With hybrid DFT (HSE06), we obtain for Sm3AlS6 (Cmc21) (remark: 4f levels left out) a calculated minimum vertical gap between the valence and conduction bands of 3.04 eV.
Calculations on AlGa2InHg2S8 (C2/m, No. 12) with HSE06+D3 yield a calculated minimum vertical gap between the valence and conduction bands of 2.08 eV, a calculated band gap with SOC of 1.92 eV, a ρ of 5.56 g/cc and an energy relative to competing phases of 49 meV/atom.
Calculations on MoWSe2S2 (Cmc2_1, No. 36) with HSE06+D3 yield a calculated minimum vertical gap between the valence and conduction bands of 1.90 eV, a calculated band gap with SOC of 1.61 eV, a ρ of 7.13 g/cc and an energy relative to competing phases of 56 meV/atom. In experiments on MoWSe2S2 (alloy, P63/mmc), the optical gap is 1.74 eV (nanostructure, UV-Vis absorbance).
Calculations on MgSb2S4 (Pnma, No. 62) with hybrid DFT (HSE06) yield a calculated minimum vertical gap between the valence and conduction bands of 1.97 eV and a calculated band gap with SOC of 1.93 eV.
With hybrid DFT (HSE06), we obtain for Ac3BiSc2S6 (actinium bismuth scandium sulfide) (Cmc2_1, No. 36) a calculated minimum vertical gap between the valence and conduction bands of 0.97 eV and a calculated band gap with SOC of 0.58 eV.
Calculations on Sr12BiTa7O32 (strontium bismuth tantalum oxide) (P1, No. 1) with hybrid DFT (HSE06) yield a calculated minimum vertical gap between the valence and conduction bands of 3.91 eV, a calculated band gap with SOC of 3.91 eV, a ρ of 6.23 g/cc and an energy relative to competing phases of 48 meV/atom.
Calculations on Zr2Sm2O5SeS (I4mm, No. 107) with hybrid DFT (HSE06) (remark: 4f levels left out) yield a calculated minimum vertical gap between the valence and conduction bands of 3.04 eV and a calculated band gap with SOC of 2.91 eV.
With hybrid DFT (HSE06), we obtain for Al2CaON2 (Cmc2_1, No. 36) a calculated minimum vertical gap between the valence and conduction bands of 4.39 eV, a ρ of 3.13 g/cc and an energy relative to competing phases of 115 meV/atom.
Calculations on intermetallic SrPt (Fm-3m, No. 225) with hybrid DFT (HSE06) yield a calculated minimum vertical gap between the valence and conduction bands of 0.41 eV and a calculated band gap with SOC of 0.25 eV.
Calculations on GeO2 (I4/m) with hybrid DFT (HSE06) yield a calculated minimum vertical gap between the valence and conduction bands of 4.38 eV. As measured, GeO2 (rutile, P42/mnm) has a band gap of 4.68 eV.
Calculations on Ta2O5 (tantalum oxide) (I4_1/amd, No. 141) with hybrid DFT (HSE06) yield a calculated minimum vertical gap between the valence and conduction bands of 4.31 eV and a calculated band gap with SOC of 3.78 eV. Experiment gives Ta2O5 (Amm2) a band gap of 4.0 eV (powder, diffuse reflectance). Experiment gives Ta2O5 (phase not stated) a band gap of 4.2 eV (300 K).
With hybrid DFT (HSE06), we obtain for Na2ZnSi5 (sodium zinc silicide) (I-42d, No. 122) a calculated minimum vertical gap between the valence and conduction bands of 1.39 eV.
Calculations on MgGeO3 (Pnma, No. 62) with hybrid DFT (HSE06) yield a calculated minimum vertical gap between the valence and conduction bands of 4.70 eV. Measurements on MgGeO3 (Pbca) find an optical gap of 5.68 eV (polycrystal, 295 K, diffuse reflectance).
With hybrid DFT (HSE06), we obtain for YRh3O6 (yttrium rhodium oxide) (C2/m, No. 12) a calculated minimum vertical gap between the valence and conduction bands of 3.43 eV and a calculated band gap with SOC of 3.35 eV.
Calculations on Zn2W3O8 (P63mc) with hybrid DFT (HSE06) yield a calculated minimum vertical gap between the valence and conduction bands of 3.07 eV and a calculated band gap with SOC of 2.93 eV.
With PBE0, we obtain for Ba2TaVO6 (barium tantalum vanadium oxide) (I4/mmm, No. 139) a calculated minimum vertical gap between the valence and conduction bands of 2.82 eV, a ρ of 7.57 g/cc and an energy relative to competing phases of -24 meV/atom.